Computed values

Formula  Space group  Method  Average volume per atom [A^3/atom]  measured
cubic Mg₂LiAg  Fm3̄m, #225  r2SCAN  18  -
alpha-GeTe  R3m  HSE06  28  GeTe (Fm-3m): volume 26.81 Å³/atom (diffraction)
tetragonal Au₂In₂SnSb  P4̄m2, #115  r2SCAN  25  -
rhombohedral Ga₄AlP₂As₃  R3m, #160  PBEsol  22  -